DFT results

Pd6FeHf (P4/mmm, #123) (-2.4% (001) biaxial strain) was studied in GGA-PBEsol, where its net magnetization equals 0.5 μB per atom. Within r²SCAN+D3(BJ), Pt2SnSSe5 (Cm, #8) is found to have a volumetric mass density of 7.618 g/cm^3, a ⟨d_NN⟩ of 2.497 Å, a cell length a of 19.28 Å, a unit-cell parameter b of 3.729 Å, a unit cell dimension c of 5.673 Å and an angle between the a and c axes of the conventional cell of 90.33 degrees. Within r²SCAN, Cs2RuCl2Br4 (I4/mmm) is found to have a cell length a of 7.611 Å, a unit cell dimension c of 10.46 Å, a volumetric mass density of 4.152 g/cm^3 and a ⟨d_NN⟩ of 2.726 Å. Mo4WNb3 (P4/mmm, #123) was studied in HSE, where its compression modulus equals 253 GPa. Sr3Si2O7 (I4/mmm, #139) was studied in r²SCAN, where its volumetric mass density equals 5.369 g/cm^3, its ⟨d_NN⟩ equals 2.008 Å, its cell length a equals 3.690 Å, its unit cell dimension c equals 19.58 Å and its average distance from the Si site to its 6 nearest neighbors equals 1.834 Å. Within PBEsol+SOC, Al2CuCo3 (P3m1, #156) (under 6 GPa) (remark: doubtful) is found to have a net magnetization of 0.3 μB per atom. In the lab, SrS (Fm-3m) at ambient pressure shows a band gap of 4.1 eV (298 K). SrS (Pm-3m) (at 4.5 GPa) was studied in SOGGA11-X, where its computed VBM–CBM gap equals 4.3 eV. Within r²SCAN, ZrNi2In5 (I4/mmm) is found to have a cell length a of 4.342 Å, a unit cell dimension c of 15.90 Å, a volumetric mass density of 8.673 g/cm^3, a ⟨d_NN⟩ of 2.734 Å, a min. In–1NN distance of 2.622 Å and a maximum first-shell bond length around indium of 3.216 Å. PdNiCo3Fe5 (Cm, #8) (+0.75% [010] uniaxial strain) was studied in GGA-PBEsol, where its cell length a equals 11.72 Å, its unit-cell parameter b equals 4.071 Å, its unit cell dimension c equals 4.959 Å, its volumetric mass density equals 8.973 g/cm^3, its ⟨d_NN⟩ equals 2.389 Å and its min. Pd–1NN distance equals 2.472 Å. Within r²SCAN, TaSn2InO6 (Fm-3m, #225) is found to have an electron effective mass of 0.28 mₑ. Mn2KBr7 (Cmmm, #65) was studied in HSE (remark: not the ground state), where its enthalpy of formation equals -1.1 eV atom⁻¹. Within HSE, KCO2H (Cmcm, #63) (+2% (100) biaxial strain) is found to have a computed VBM–CBM gap of 6.2 eV. C2H6Cd (P21/c, #14) (shear strain of +4.5% between the [010] and [100] directions) was studied in r²SCAN+D3(BJ), where its computed VBM–CBM gap equals 4.1 eV. TaI3Br (C2/m) was studied in r²SCAN+D3(BJ), where its mean first-shell distance at the I site equals 2.805 Å. CuAg7 (P4/mmm, #123) was studied in GFN1-xTB (tight binding), where its volume equals 18 A^3/atom. InFe4Ti (F-43m, #216) (+2.4% (111) biaxial strain) was studied in r²SCAN (remark: doubtful), where its net magnetization equals 1.3 μB per atom. Within r²SCAN+D3(BJ), C4Cl6 (C2/m, #12) (under 3 GPa) is found to have a volume of 19 A^3/atom. Within GGA-PBEsol, ZrHf2SiC4 (P3m1, #156) (10% unlike-species pairs, P3m1 ordering) is found to have an enthalpy of formation of -0.2 eV atom⁻¹. TaLiO2 (P3m1, #156) (25% unlike-species pairs, P3m1 ordering) was studied in AM05 (remark: doubtful: it includes the strain energy of another functional's geometry), where its energy relative to the ordered P63/mmc structure equals 588.2 meV/atom. Within GFN1-xTB (tight binding), Ga4SbP3 (P63mc, #186) is found to have a modulus of rigidity (Hill average) of 33.72 GPa, a Young's modulus E in the Hill approximation of 86.51 GPa, an elastic stiffness c11 of 114.6 GPa, an elastic stiffness c12 of 47.25 GPa, an elastic stiffness c13 of 34.43 GPa and an elastic stiffness c33 of 136.6 GPa. Within r²SCAN+SOC, BiAuSr (P-6m2, #187) is found to have a computed VBM–CBM gap of 0.0 eV. Experiment gives Sb2O3 (senarmontite, Fd-3m) at ambient pressure a band gap of 4.2 eV. diantimony trioxide (Sb2O3) (P21/m, #11) (under 4 GPa) was studied in HSE06+D3(BJ), where its computed VBM–CBM gap equals 3.4 eV. Within r²SCAN, Mg4RhCu2Ag (R-3m) is found to have a DOS within ~0.2 eV of E_F of 0.352 states/eV per atom. Within r²SCAN, NaK7O4 (Imm2, #44) is found to have an enthalpy of formation of -1.1 eV atom⁻¹. SnCs2Cl4I2 (I4/mmm, #139) was studied in evGW0@r²SCAN, where its computed VBM–CBM gap equals 3.9 eV. Within GGA-PBEsol, Tl2Ni3SeS (R3m, #160) (same cell size and shape as Pd3Tl2SeS) is found to have a ⟨d_NN⟩ of 2.384 Å and an average distance from the Ni site to its 2 nearest neighbors of 2.223 Å. In the lab, In0.8Ga0.2As (alloy, F-43m) shows a highest zone-centre phonon of 250 cm⁻¹ (far-infrared reflectivity). GaIn4As5 (I-4, #82) was studied in PET-OMat-S (machine-learned potential) (remark: without LO-TO splitting), where its maximum zone-center phonon frequency (no LO-TO splitting) equals 225 1/cm. Ti2Rh2GaAl (P-6m2) was studied in LAK, where its computed VBM–CBM gap equals 0.0 eV. tin (Sn) (Pm-3m, #221) was studied in GGA-PBEsol, where its DOS within ~0.2 eV of E_F equals 0.566 states/eV per atom and its mean carrier speed at the Fermi energy equals 13.45 10⁵ m/s. Within HSE, Bi2FeIrO8 (Cmmm, #65) is found to have a computed VBM–CBM gap of 0.0 eV. Nb2Pt3S4Se6 (P3m1) (on the lattice of V2Pt3S4Se6) was studied in HSE06+D3(BJ), where its DOS within ~0.4 eV of E_F equals 0.261 states/eV per atom. Within HSE, HgPbZn8Se6Te4 (C2) is found to have a volume of 27 A^3/atom.